Formula	Symmetry	Case	Theory	Remark	Formation energy [eV/atom]	lab value
SbAsS₂I₂	P2₁/m, #11	4:4 superlattice	PET-OMat-S+D3(BJ) (machine-learned potential)	-	-0.45	-
LiInAu₂B₄C₄	P3̄m1, #164	1:1 superlattice	rVV10	-	0.19	-
Ag4TiSe4	I-42m	-	LDA	-	-0.26	-
Fe₄CoCuNi₂	P4/mmm, #123	1:1 superlattice	PBE	-	0.02	-
Al₂LaYO₆	R32, #155	1:1 superlattice	MACE-MPA-0 (machine-learned potential)	-	-3.44	-
ZnSnSbAs	P4̄, #81	2:2 superlattice	PET-MAD-S 1.6 (machine-learned potential)	-	-0.17	-
NaAgCl₂	P4/nmm, #129	2:2 superlattice	PBEsol	-	-1.12	-
HfTaN2	P-6m2	-	PET-MAD-S 1.6 (machine-learned potential)	-	-1.62	-
PbTiN₂	Ima2, #46	-	PBEsol	-	-0.66	-
Re₂Mo₂S₂Se₅Te	P3m1, #156	2:2 superlattice	PBEsol	doubtful: it includes the strain energy of another functional's geometry	-0.40	-
NbSe₂	-	two-dimensional crystal	PET-OMAD-S (machine-learned potential)	doubtful: it includes the strain energy of another functional's geometry	-0.86	-
WS₂	-	two-dimensional crystal	LDA	-	-0.98	-
Pd₂GeSi	Pmc2₁, #26	-	PBE	-	-0.48	-
Sn2Pb2S2SeTe	Pm	4 + 4 superlattice	PET-OMat-S (machine-learned potential)	-	-0.43	-
Cs₂CdPbBr₆	P4/mmm, #123	1:1 superlattice	r2SCAN	-	-1.58	-
L21 Co₂FeSi	-	-	r2SCAN	doubtful: it includes the strain energy of another functional's geometry	-0.44	formation enthalpy -154 kJ/mol (powder, 298 K, high-temperature direct synthesis calorimetry)
FeCoPt₂B₄	Pm, #6	-	SevenNet-0 (machine-learned potential)	doubtful: it relaxed to a cell whose proportions differ from the given one's by over 8%	-0.27	-
ScGe₂SbS₅	-	two-dimensional crystal	PBEsol	doubtful: it includes the strain energy of another functional's geometry	-0.72	-
wurtzite ZnSe	P6₃mc, #186	-	PBEsol	-	-0.66	ZnSe (F-43m): formation enthalpy -163 kJ/mol (298 K)
HfZrGeSiS2	Pmm2	1 + 1 superlattice	PW91	doubtful: it includes the strain energy of another functional's geometry	-1.15	-
AlCdC2Ni6	P4/mmm	1 + 1 superlattice	LDA	doubtful: it includes the strain energy of another functional's geometry	-0.16	-
SnPbGeSi	Pmm2, #25	3:3 superlattice	SCAN	doubtful: it includes the strain energy of another functional's geometry	0.24	-
ZrTiTa₂Si₃Ge	Pm, #6	1:1 superlattice	PBE	-	-0.36	-
Sb3AlAs2P2	Pmm2	1 + 1 superlattice	MACE-MPA-0 (machine-learned potential)	-	0.00	-